## HfSnS<sub>2</sub>Se<sub>2</sub> in P3m1, at p = 4 GPa
optB88-vdW results
lowest zone-centre optic mode frequency (negative when imaginary): 36.86 cm-1

## ScTaO<sub>4</sub> (scandium tantalate) in Cmc2<sub>1</sub>, at p = 15 GPa
DFT-PBEsol results
average volume per atom: 11 Å³/atom

## Au<sub>2</sub>GeO<sub>2</sub> in C2/c
DFT-PBEsol results
ρ: 10.61 g/cm3
mean distance to the closest neighbouring atom: 2.011 Å
cell parameter a: 8.020 Å
cell parameter along the b axis: 8.954 Å
unit-cell edge length c: 5.614 Å
lattice angle β of the conventional cell: 129.3 deg

## alpha-cesium lead bromide
DFT (LDA) results
hole eff. mass (directional harmonic avg.): 0.136 mₑ
experimental value: CsPbBr3 (Pnma): hole mass 0.24 m_e (single crystal, angle-resolved photoelectron spectroscopy)

## TaWN2 in P-6m2, -2.25% biaxial strain in the (10-10) plane, other dimensions held
PET-MAD-S 1.6 (machine-learned potential) results
strain energy per atom: 24.99 meV atom⁻¹
mean in-plane normal stress in the tension-positive convention: -18.05 GPa

## In3AlSb4 in R3m
DFT-PBE results
ΔE<sub>f</sub>: -0.1 eV atom⁻¹

## ordered Ga<sub>0.75</sub>Al<sub>0.25</sub>N in P3m1, biaxially strained by +0.5% in the (0001) plane
GLLB-SC results
electron band mass: 0.23 mₑ

## ordered InP<sub>0.5</sub>As<sub>0.5</sub> in P-4m2
DFT-PBE results
remark: without LO-TO splitting
ω<sub>max</sub>(Γ): 277 cm-1